Computed values

spinel NiCr2O4 (Fd-3m, #227)
functional: r2SCAN+rVV10
formation energy: -2.08 eV/atom
lab value: formation enthalpy -1375.7 kJ/mol (cubic, 298 K)

wurtzite AlN
functional: r2SCAN+D4
volume: 10.3 Å³/atom
lab value: volume 10.43 Å³/atom (diffraction)

tin tantalum oxide Sn2Ta2O7 (Fd-3m, #227), using the r²SCAN-relaxed structure
functional: hybrid DFT (HSE06)
theoretical least direct gap: 2.46 eV

wolframite-type NiWO4
functional: r2SCAN+D4
remark: without LO-TO splitting
highest zone-center phonon frequency: 878 cm-1
lab value: highest zone-centre phonon 890 cm⁻¹ (wolframite, monoclinic P2/c, powder, Raman spectroscopy)

monoclinic Fe4Al13
functional: DFT (LDA)
volume: 13.7 Å³/atom

1T-ZrS2, geometry: r2SCAN-rVV10
functional: DD-RSH-CAM with spin-orbit coupling
theoretical least direct gap: 2.57 eV

cadmium antimonide CdSb (Pbca, #61), geometry: r2SCAN-rVV10
functional: mBJ
theoretical least direct gap: 0.72 eV

C15 HfCo2 (Fd-3m)
functional: DFT (LDA)
spin moment of Hf: 0.00 μB
spin moment of Co: 0.00 μB

NiSO4 (Cmcm, #63)
functional: DFT-PBE
formation energy: -1.09 eV/atom
lab value: formation enthalpy -216 kcal/mol

Ni-Hf-Ga compound Ni2HfGa (Fm-3m, #225)
functional: r2SCAN+rVV10
volume: 13.5 Å³/atom
lab value: volume 13.81 Å³/atom (diffraction)

Ag2In2GeSe6 (Cc, #9)
functional: HSE06+D3
lattice constant a: 12.612 Å
lattice constant b: 7.419 Å
lattice constant c: 12.555 Å
cell angle β: 109.85 degrees
lab value: a = 12.692, b = 7.492, c = 12.644 Å (on the paper's own axes)

Ti4Ni2O (Fd-3m)
functional: DFT-PBE
spin moment of Ti: 0.15 μB
spin moment of Ni: 0.08 μB

Pb4V2O4(Se2O5)(SeO3)4 (Fdd2, #43)
functional: r2SCANh
lattice constant a: 12.304 Å
lattice constant b: 25.003 Å
lattice constant c: 13.080 Å
lab value: a = 12.215, b = 25.029, c = 13.015 Å (296 K, diffraction, on the paper's own axes)

γ-CsPbI3 (Pnma)
functional: PBE0
theoretical least direct gap: 2.96 eV

tetragonal Mn2B (I4/mcm)
functional: AM05
volume: 8.5 Å³/atom
lab value: volume 9.29 Å³/atom (diffraction)

KTaO3 (Pm-3m)
functional: vdW-DF-cx
volume: 12.7 Å³/atom
lab value: volume 12.69 Å³/atom (298 K, diffraction)